{"formula": "MnNi5", "sg": "P2/m", "xc": "DFT-HSE06", "volume [Å³ per atom]": 11.5}
{"formula": "ZrTi2AgN", "sg": "P4/mmm", "case": "under uniaxial strain of +2% in the [110] direction", "xc": "r2SCAN+D3(BJ)+SOC", "density of states within about 0.2 eV of the Fermi level [states/eV per atom]": 0.787, "energy relative to the unstrained cell [meV/atom]": 4.342, "uniaxial stress, positive in tension [GPa]": 4.703}
{"formula": "ordered PbSe0.2Te0.8", "sg": "R-3m", "xc": "HSE12s", "calculated smallest direct gap [eV]": 1.029}
{"formula": "copper (Cu)", "sg": "Fm-3m", "case": "+2% [110] uniaxial strain, lateral dimensions fixed", "xc": "optB86b-vdW", "density of states within about 0.2 eV of the Fermi level [states/eV per atom]": 0.301, "mean Fermi velocity [10⁵ m/s]": 11.00, "Drude plasma energy (mean over directions) [eV]": 8.973, "resistivity times mean free path, ρλ (mean over directions) [10⁻¹⁶ Ω m²]": 6.766, "energy relative to the unstrained cell [meV/atom]": 3.253, "uniaxial stress, positive in tension [GPa]": 4.489, "experiment": "unstrained Cu (Fm-3m): plasma energy 9.3 eV (optical constants)"}
{"formula": "silver aluminum selenide (AgAlSe2)", "sg": "P3m1", "case": "+1.5% [1-100] uniaxial strain, lateral dimensions fixed", "xc": "CHGNet 0.3.0 (machine-learned potential)", "remark": "doubtful: this method may have relaxed the cell to another structure than the given one", "energy relative to the unstrained cell [meV/atom]": -16.01, "uniaxial stress, positive in tension [GPa]": -2.017}
{"formula": "La3YSc4Sb4", "sg": "I4mm", "xc": "DFT-PBEsol", "density of states within about 0.4 eV of the Fermi level [states/eV per atom]": 1.168, "shear modulus (Hill average) [GPa]": 35.88, "Young's modulus (Hill average) [GPa]": 91.82, "highest zone-centre vibration of the computed cell [cm⁻¹]": 238.9, "energy of mixing from YScSb and LaScSb in the P4/nmm structure [meV/atom]": 11.45, "Poisson's ratio (Hill average)": 0.280}
{"formula": "GeMoTe3", "sg": "R-3", "xc": "TM", "magnetic moment [μB per atom]": 0.52}
{"formula": "ordered Mg2Ta0.5Nb0.5N3", "sg": "Cm", "xc": "DFT (LDA)", "remark": "doubtful: it includes the strain energy of another functional's geometry", "formation energy [eV per atom]": -1.31}
{"formula": "YAg", "sg": "Cmcm", "xc": "PET-OMAD-S (machine-learned potential)", "volume [Å³ per atom]": 23.7, "experiment": "YAg (Pm-3m): volume 23.52 Å³/atom (diffraction)"}
{"formula": "SrAgSi3", "sg": "I4mm", "xc": "AM05", "formation energy [eV per atom]": -0.30}
{"formula": "Mg5ZnO6", "sg": "P4/mmm", "xc": "DFT-r2SCAN", "volume [Å³ per atom]": 9.3}
{"formula": "CaMg2Sb2", "sg": "P-3m1", "case": "+0.5% uniaxial strain along [11-20]", "xc": "revPBE0", "calculated smallest direct gap [eV]": 2.684}
{"formula": "HgCd2Zn3Te6", "sg": "P3m1", "xc": "DFT-HSE06", "remark": "without LO-TO splitting", "highest zone-center phonon [cm⁻¹]": 189}
{"formula": "Cs2KNb3O9", "sg": "P3m1", "xc": "DFT-PBEsol", "formation energy [eV per atom]": -2.51}
{"formula": "In4GeO8", "sg": "C2/m", "xc": "MACE-MPA-0 (machine-learned potential)", "volume [Å³ per atom]": 14.1}
{"formula": "Pt5Ni", "sg": "P4/mmm", "xc": "DFT-PBEsol", "remark": "without LO-TO splitting", "highest zone-center phonon [cm⁻¹]": 247}